{"compound": "TcP3", "space_group": "Pnma", "method": "r2SCAN meta-GGA", "mass density [g/cc]": 5.14, "signed distance to the hull of all other phases (positive above) [meV/atom]": -3, "E_coh [eV per atom]": 4.63}
{"compound": "MnNa3NbO5", "space_group": "P-1, #2", "method": "r²SCAN+U", "cell volume per atom [Å^3/atom]": 12}
{"compound": "Cl2Cs2F2Zn", "space_group": "I4/mmm, #139", "method": "r²SCAN+rVV10", "cell volume per atom [Å^3/atom]": 24}
{"compound": "C3CaLi2", "space_group": "I4/mmm, #139", "method": "r²SCAN+rVV10", "cell volume per atom [Å^3/atom]": 11}
{"compound": "CsF5Fe", "space_group": "P4/mmm, #123", "method": "r²SCAN+U", "mass density [g/cc]": 3.59}
{"compound": "CuO6P2", "space_group": "I4122, #98", "method": "DFT (PBEsol)", "cell volume per atom [Å^3/atom]": 27, "measured": "CuO6P2 (C2/c): volume = 11.86 Å³/atom (diffraction)"}
{"compound": "Fe3HO7P", "space_group": "P1, #1", "method": "r²SCAN+U+rVV10", "mass density [g/cc]": 4.03, "signed distance to the hull of all other phases (positive above) [meV/atom]": 61}
{"compound": "Li2O2Zn", "space_group": "I-42d, #122", "method": "r2SCAN meta-GGA", "theoretical energy band gap [eV]": 2.8}